First-principles data

compound & space group & case & functional & remark & result & observed \\
\hline
Hf2Rh & I4/mcm & - & PBEsol & - & mean density of states in a window of roughly ±0.2 eV centred on E_F 1.301 states/eV per atom; elastic stiffness c11 183.9 GPa; elastic stiffness c12 196.6 GPa; elastic stiffness c13 91.38 GPa; elastic stiffness c33 169.1 GPa; elastic stiffness c44 0.89 GPa & - \\
CuZnO2 & P3m1 & - & PBE & - & compression modulus 128 GPa & - \\
GaNbSe4 & P2/m, monoclinic & +1.6% biaxial strain in (100), no Poisson relaxation & PBE+D3(BJ) & - & mean density of states in a window of roughly ±0.2 eV centred on E_F 0.360 states/eV per atom; strain energy per atom 3.896 meV per atom; ⟨σ_∥⟩ (tension positive) 1.839 GPa & - \\
BAl3P2As2 & P3m1, trigonal & - & PET-OMAD-S (machine-learned potential) & - & average volume per atom 19.4 Å³ per atom & - \\
ordered Ga0.75Al0.25P & Cm, monoclinic & +1.5% biaxial strain parallel to (001) & MACE-MPA-0 (machine-learned potential) & - & average volume per atom 21.3 Å³ per atom & - \\
TiSi & Cmmm & -3% uniaxial strain along [001] & PBEsol & without LO-TO splitting & highest Γ-point phonon frequency 385 cm^-1 & - \\
ScB3N4 & C2/m, monoclinic & - & rev-vdW-DF2 & - & average volume per atom 10.0 Å³ per atom & - \\
MgP2TiS6 & - & sheet & PBE & not the ground state & net spin moment 0.19 μB per atom & - \\
lithium nitride hydride & I4_1/a, tetragonal & +1% biaxial strain parallel to (100) & PBEsol & without LO-TO splitting & highest Γ-point phonon frequency 910 cm^-1 & unstrained Li4NH (I41/a): highest zone-centre phonon = 775 cm⁻¹ (powder, Raman spectroscopy) \\
IrPt & R-3m & - & r2SCAN+rVV10 & - & mean density of states in a window of roughly ±0.2 eV centred on E_F 1.251 states/eV per atom; avg. Fermi velocity v_F 5.047 10⁵ m/s & - \\
Zn2SnGeO6 & R3 & +0.8% biaxial strain in the (10-10) plane & PBEsol & - & strain energy per atom 1.177 meV per atom; ⟨σ_∥⟩ (tension positive) 2.541 GPa & - \\
VBC & P-6m2, hexagonal & - & PET-OMat-S (machine-learned potential) & - & minimum optical phonon frequency ω_min at the Γ point (imaginary modes negative) 232.1 cm^-1 & - \\
Zr3SiO8 & P-43m & - & r2SCAN & - & calculated E_gap 4.39 eV & - \\
Ru3Cu2 & P-3m1, trigonal & - & PBE & - & average volume per atom 14.3 Å³ per atom & - \\
murashkoite (iron(III) phosphide) & - & +2% biaxial strain parallel to (001) & PBEsol & not the ground state & net spin moment 0.20 μB per atom & - \\
ordered Sn0.5Ge0.5Se & - & sheet, +1.2% in-plane biaxial strain & PBEsol & doubtful & CBM depth below vacuum 3.74 eV & - \\